Simulation summary

With r2SCAN, we obtain for ordered TiSe0.5S0.5 in Pmc2_1 a mean density of states in a window of roughly ±0.2 eV centred on E_F of 0.470 states/eV per atom.
Calculations on B1 indium mononitride with PBEsol (remark: without LO-TO splitting) yield a highest phonon wavenumber at q = 0 (without LO–TO splitting) of 277 cm^-1. As measured, InN (F-43m) has a highest zone-centre phonon of 457 cm⁻¹ (film, Raman scattering).
With GFN1-xTB (tight binding), we obtain for ordered AlSb0.25As0.5P0.25 in P-42m a wavenumber of the lowest-lying optical phonon at the Brillouin zone centre (negative if imaginary) of 28.30 cm^-1.
With HSE06, we obtain for KFeTi2O6 in P4/mmm a net spin moment of 0.5 μB per atom.
Calculations on ordered Ba2ZnAs0.5P0.5Bi in Cm (+1.5% biaxial strain in the (001) plane) with PBE yield an atomic volume of 35 Å3/atom.
With vdW-DF2, we obtain for CrLa2O4 in I4/mmm a mean density of states in a window of roughly ±0.2 eV centred on E_F of 0.386 states/eV per atom, a near-E_F spin polarization of -59.25 % and a largest atomic spin magnetic moment of 2.273 μB.
With PBE, we obtain for AlGaO3 in R3c (remark: doubtful: it includes the strain energy of another functional's geometry) an enthalpy of formation of -2.4 eV per atom.
With PBEsol, we obtain for Al5Ni2CoPt2 in C2/m (+1.6% uniaxial strain along [010], other dimensions held) an average distance from each atom to its closest neighbor of 2.485 Å, a smallest first-neighbour distance of aluminum of 2.449 Å and a distance from Al to its farthest first-shell neighbor of 3.118 Å.
With PBE, we obtain for PdCr8Si2Sb4 in I-42m an enthalpy of formation of 0.0 eV per atom.
Calculations on NiFe3Li3O8 in R-3m with r2SCAN yield an atomic volume of 9 Å3/atom.
Calculations on Ti2GeO6 in C222 (+1.2% uniaxial strain along [100]) with rigid-ion Morse (force field) yield an atomic volume of 19 Å3/atom.
With PBE, we obtain for ordered Ga0.4Al0.6P in I-4m2 (at 3 GPa) an atomic volume of 20 Å3/atom.
With PBEsol, we obtain for Ru2YP2 in I4/mmm (+2% uniaxial strain along [001]) a mean density of states in a window of roughly ±0.2 eV centred on E_F of 0.374 states/eV per atom, a strain energy per atom of 3.890 meV atom⁻¹ and a uniaxial stress (tension positive) of 4.098 GPa.
Calculations on ordered In0.75Al0.25P in P3m1 with PBEsol yield an elastic Debye temperature θ_D of 324.9 K.
Calculations on NaBaIn2GaP4 in P-42m (-1.5% uniaxial strain along [001]) with PBEsol+D3(BJ) yield a calculated E_g of 0.0 eV.
With LDA+SOC, we obtain for palladium in Fm-3m a mean density of states in a window of roughly ±0.2 eV centred on E_F of 2.065 states/eV per atom and a ⟨v_F⟩ of 2.933 10⁵ m/s.